First-principles data

BiBrCl2 in #14 by hybrid DFT (HSE06) => calculated VBM–CBM gap 3.76 eV
CaLu2Ag2S5 in #8 by hybrid DFT (HSE06) => calculated VBM–CBM gap 2.67 eV
RbKO in #129 by hybrid DFT (HSE06) => calculated VBM–CBM gap 3.21 eV
CsMoO3 in #99 by rev-vdW-DF2 => calculated VBM–CBM gap 0.00 eV
CsFeSiO4 in #173 by r²SCAN+U+rVV10 => calculated VBM–CBM gap 3.42 eV
1T-Li2MnO2 by hybrid DFT (HSE06) => calculated VBM–CBM gap 4.34 eV
Cs3SbS4 in #62 by hybrid DFT (HSE06) => calculated VBM–CBM gap 3.42 eV
Ba2Cd3Al in #194 by r²SCAN+rVV10 => calculated VBM–CBM gap 0.00 eV
Li2HfN2 in #164, start: r²SCAN by GW (G₀W₀@r²SCAN) => calculated VBM–CBM gap 3.16 eV
Sr2CdWO6 in #12 by DD-r²SCANH with spin-orbit coupling => calculated VBM–CBM gap 5.34 eV
Ba3Bi2Te2S4 in R-3m by hybrid DFT (HSE06) => calculated VBM–CBM gap 1.18 eV
Mn3Co3B2 in #38 by DFT (r2SCAN) => calculated VBM–CBM gap 0.00 eV
HgHfCl6 in #148 by DD-RSH-CAM with spin-orbit coupling => calculated VBM–CBM gap 4.64 eV
ErAgF4 in #123 by hybrid DFT (HSE06) (remark: 4f levels left out) => calculated VBM–CBM gap 4.74 eV
LiAgBi2Se4 in #164 by hybrid DFT (HSE06) => calculated VBM–CBM gap 1.18 eV
Ca3V2O8 in #12 by DFT (r2SCAN) => calculated VBM–CBM gap 3.88 eV; vs measured: Ca3V2O8 (R3c): band gap 3.55 eV (powder, UV-vis diffuse reflectance)